Computed values

ordered Hf₀.₁₂₅Ti₀.₁₂₅Zr₀.₇₅ [Cmmm, No. 65], cell parameters taken from HfTiNb₆ by r2SCAN → electronic DOS in a window of about ±0.2 eV centered on the Fermi energy 1.173 states/eV per atom
C₂GeNb₄Zn [P-6m2, No. 187], cell parameters taken from Nb₄AlGeC₂ by HSE06 → electronic DOS in a window of about ±0.2 eV centered on the Fermi energy 0.349 states/eV per atom
ordered Ru₂Ge₀.₅Si₀.₅ [P4/mmm, No. 123] by r²SCAN+rVV10 → electronic DOS in a window of about ±0.2 eV centered on the Fermi energy 1.193 states/eV per atom
intermetallic Ti₃Zn₂In [Cmmm, No. 65] by r2SCAN → electronic DOS in a window of about ±0.2 eV centered on the Fermi energy 0.509 states/eV per atom, electron spin polarization in an energy window around EF 17.01 %, maximum local spin moment 0.915 μ_B
intermetallic Nb₂Cu [P4/nmm, No. 129] by r²SCAN+SOC → electronic DOS in a window of about ±0.2 eV centered on the Fermi energy 0.728 states/eV per atom
N₂Te [Fd-3m, No. 227] by LDA → electronic DOS in a window of about ±0.2 eV centered on the Fermi energy 0.413 states/eV per atom
intermetallic Sr₂PdPtPb₆ [Amm2, No. 38] by WC → electronic DOS in a window of about ±0.2 eV centered on the Fermi energy 0.419 states/eV per atom
AsGe₅Nb₃ [C2, No. 5] by rev-vdW-DF2 → electronic DOS in a window of about ±0.2 eV centered on the Fermi energy 0.373 states/eV per atom
zirconium tantalum niobium silicide ZrTa₂NbSi₂ [Cm, No. 8] by WC → electronic DOS in a window of about ±0.2 eV centered on the Fermi energy 0.624 states/eV per atom
vanadium aluminum oxide V₂AlO [P6₃/mmc, No. 194] by PBEsol → electronic DOS in a window of about ±0.2 eV centered on the Fermi energy 0.765 states/eV per atom, Hill shear modulus 111.8 GPa, VRH Young's modulus 283.3 GPa, c11 313.7 GPa, c12 158.3 GPa, c13 120.6 GPa
magnesium yttrium nitride MgY₃N [Pm-3m, No. 221], biaxially strained by -1.5% in the (001) plane by SCAN (remark: doubtful: the average over energy may be far from the value at the Fermi level itself, and can even change the other way) → electronic DOS in a window of about ±0.2 eV centered on the Fermi energy 0.964 states/eV per atom
magnesium manganese phosphide MgMnP [P4/nmm, No. 129] by SOGGA → electronic DOS in a window of about ±0.2 eV centered on the Fermi energy 0.514 states/eV per atom, electron spin polarization in an energy window around EF -29.94 %, maximum local spin moment 1.557 μ_B
At₃Ga₂ [I4₁/amd, No. 141], biaxially strained by -1.5% in the (110) plane by PBEsol (remark: doubtful) → electronic DOS in a window of about ±0.2 eV centered on the Fermi energy 0.147 states/eV per atom
intermetallic Pt₂Cd [P-3m1, No. 164], cell parameters taken from Pt₂Ag by r²SCAN+SOC → electronic DOS in a window of about ±0.2 eV centered on the Fermi energy 0.500 states/eV per atom, average electron speed at the Fermi level 6.347 10⁵ m/s
Pb2TiSe2S2 [Fmm2], on the lattice of Cd2TiSe2S2 by HSE06 → electronic DOS in a window of about ±0.2 eV centered on the Fermi energy 0.047 states/eV per atom
AsNbSi [P4/nmm, No. 129], -3% biaxial (110) strain at constant perpendicular cell length by SG4 → electronic DOS in a window of about ±0.2 eV centered on the Fermi energy 0.182 states/eV per atom, strain energy 45.01 meV atom⁻¹, mean in-plane stress σ∥ (positive = tensile) -16.15 GPa
ZrPdSn [P63/mmc] by WC → electronic DOS in a window of about ±0.2 eV centered on the Fermi energy 0.705 states/eV per atom
intermetallic IrCuSn₄ [P4/mmm, No. 123] by HSEsol+SOC → electronic DOS in a window of about ±0.2 eV centered on the Fermi energy 0.301 states/eV per atom
intermetallic NiCu₂In₄ [R-3m, No. 166] by HSE06 → electronic DOS in a window of about ±0.2 eV centered on the Fermi energy 0.361 states/eV per atom
AgSb3 [P4/mmm] by r2SCAN → electronic DOS in a window of about ±0.2 eV centered on the Fermi energy 0.465 states/eV per atom, average electron speed at the Fermi level 9.674 10⁵ m/s, direction-averaged Drude plasma frequency 7.981 eV, ωp (basal plane) 9.010 eV, ωp ∥ c 5.360 eV, (ρλ)_avg over directions 10.10 10⁻¹⁶ Ω m²
calcium aluminum oxide Ca₃AlO [Pm-3m, No. 221] by HSE06 → electronic DOS in a window of about ±0.2 eV centered on the Fermi energy 0.367 states/eV per atom
intermetallic LaIrNi [P-6m2, No. 187] by PBEsol (remark: doubtful: the average over energy may be far from the value at the Fermi level itself, and can even change the other way) → electronic DOS in a window of about ±0.2 eV centered on the Fermi energy 0.517 states/eV per atom
Al₂BGaSb₄ [R3m, No. 160] by r²SCAN+SOC → electronic DOS in a window of about ±0.2 eV centered on the Fermi energy 0.026 states/eV per atom
Pb3Se4 [C2/m] by rVV10 → electronic DOS in a window of about ±0.2 eV centered on the Fermi energy 0.556 states/eV per atom
CHf₂Te [R-3m, No. 166] by r²SCAN-L → electronic DOS in a window of about ±0.2 eV centered on the Fermi energy 0.324 states/eV per atom, average electron speed at the Fermi level 3.593 10⁵ m/s
L10 CoPt by revTPSS → electronic DOS in a window of about ±0.2 eV centered on the Fermi energy 0.925 states/eV per atom, average electron speed at the Fermi level 4.263 10⁵ m/s, electron spin polarization in an energy window around EF -58.55 %, maximum local spin moment 1.915 μ_B; vs observed: ordered moment = 1.7 μB (for Co, on a powder)
ScAu2Sn [P4/mmm] by OFR2 → electronic DOS in a window of about ±0.2 eV centered on the Fermi energy 0.523 states/eV per atom, average electron speed at the Fermi level 6.803 10⁵ m/s
Ba2Pd3Ga [Pmm2], on the lattice of Ba2Au3Ga by PBEsol → electronic DOS in a window of about ±0.2 eV centered on the Fermi energy 0.457 states/eV per atom
V2Ga [I4/mmm], on the lattice of V2Al by AM05 → electronic DOS in a window of about ±0.2 eV centered on the Fermi energy 0.856 states/eV per atom, average electron speed at the Fermi level 2.864 10⁵ m/s
intermetallic BaIn₂Ga₂ [I4/mmm, No. 139] by PBEsol → electronic DOS in a window of about ±0.2 eV centered on the Fermi energy 0.244 states/eV per atom
HfZrMoNi [P4mm] by r2SCAN → electronic DOS in a window of about ±0.2 eV centered on the Fermi energy 0.837 states/eV per atom, average electron speed at the Fermi level 3.578 10⁵ m/s
GaIn₄PSb₄ [R3m, No. 160] by r2SCAN → electronic DOS in a window of about ±0.2 eV centered on the Fermi energy 0.070 states/eV per atom, Hill shear modulus 22.34 GPa, VRH Young's modulus 57.86 GPa, c11 76.53 GPa, c12 33.02 GPa, c13 27.84 GPa